Computed values

| Formula | Space group | System | Method | Result | measured |
|---|---|---|---|---|---|
| ferric niobate | C2/m | - | r2SCAN+U | V/N 12.8 A^3/atom | volume 12.11 Å³/atom (diffraction) |
| Rh1 Tc1 | P6̄m2 | - | phonons alone in r2SCAN, at 300 K | r2SCAN electron mean free path at room temperature, including any spin-orbit correction 6.3 nm; phonon contribution to the electrical resistivity at room temperature at the r2SCAN level, with any spin-orbit coupling (SOC) correction included 9.84 μΩ cm | - |
| As1 In3 Se6 | P1̄ | - | r2SCAN+rVV10 | V/N 27.3 A^3/atom | - |
| fluorite-type PtSn2 | Fm-3m | - | r2SCAN | shear modulus 29 GPa; Young modulus 80 GPa | - |
| Ca6RhPt | P-31c | - | r2SCAN | V/N 33.9 A^3/atom | - |
| Mg1 Te4 Zn3(110) slab | I4̄2m | - | r2SCAN | surface energy γ 0.33 J/m^2 | - |
| Cu2 Mg1 Se4 Si1 | Pmn2₁ | - | strained cells' stresses (r2SCAN+rVV10) | longitudinal elastic constant c_l (input to AMSET) 102 GPa | - |
| Mn6Fe7 | C2/m | - | r2SCAN | V/N 12.5 A^3/atom | - |
| Cd1 In1 Sb1 Te1 | Pmn2₁ | - | r2SCAN+rVV10 | volumetric mass density 5.70 g/cc; energy relative to competing phases 16 meV per atom; cohesive energy (E_coh) 2.65 eV atom⁻¹ | - |
| Mg4 Se5 Zn1 | P2₁ | temperature: 300, grain: 20 | HSE06 | HSE06 κ_ph(300 K) along the crystallographic c axis from the Peierls–Boltzmann equation 11.01 W m-1 K-1 | - |
| Cu1 Sc1 Sr1 Te3 | Pnma | - | r2SCAN | volumetric mass density 5.71 g/cc; energy relative to competing phases -3 meV per atom; cohesive energy (E_coh) 4.06 eV atom⁻¹ | - |
| Mn3CoB4 | Pm | - | r2SCAN | volumetric mass density 6.79 g/cc; energy relative to competing phases 38 meV per atom; cohesive energy (E_coh) 5.28 eV atom⁻¹; DOS at E_F 0.32 per eV per atom | - |